1. ZnCuMo2O8 (space group P-1), at 16 GPa: r²SCAN0 maximum local spin moment 0.773 μB
2. Mn2 O6 Ti1 Zn1 (space group R3), biaxially strained by +1.5% in the (0001) plane: rMS-RPBEl maximum local spin moment 4.411 μB
3. cesium trichlorovanadate(II) (space group P6$_3$/mmc): rSCAN maximum local spin moment 2.618 μB [experiment: ordered moment = 1.9 μB (CsNiCl3 type, single crystal, for V, extrapolated to 0 K)]
4. RuF2Cl2 (space group Cmmm), with the lattice vectors of RuF2Br2: HSE maximum local spin moment 1.343 μB
5. Cu1 F1 O1 (space group C2/m), at the lattice parameters of AgOF: HISS maximum local spin moment 0.472 μB
6. Ba2 Cr1 O6 U1 (space group P4/mmm), P4/mmm atomic arrangement with 67% mixed pairs: M06-SX maximum local spin moment 2.925 μB
7. sodium thiochromite (space group P$\bar{3}$m1), at the lattice parameters of NaRhS$_2$: WC maximum local spin moment 2.753 μB [experiment: unstrained NaCrS2 (R-3m): ordered moment = 2.48 μB (for Cr, powder neutron diffraction)]
8. O'3-NaNiO2 (space group C2/m): LDA+U maximum local spin moment 1.044 μB [experiment: ordered moment = 1 μB (monoclinic Jahn-Teller distorted layered structure, powder, for Ni, neutron diffraction)]
9. MoSbF6 (space group R-3), on the lattice of MoBiF6: r²SCAN50 maximum local spin moment 2.668 μB, 50th-percentile optical transition energy 14.25 eV
10. CoCr2TiSe6 (space group R3): HSE (remark: doubtful: the run may have ended in a false, metastable or unconverged electronic or spin state) maximum local spin moment 3.128 μB
11. F6 N1 O2 Pt1 (space group Cmmm), under 8 GPa: HSE06+D3(BJ) maximum local spin moment 0.560 μB
12. Mg1 O3 V1 (space group R$\bar{3}$), opposite spins on successive (10$\bar{1}$0) layers: LDA maximum local spin moment 0.673 μB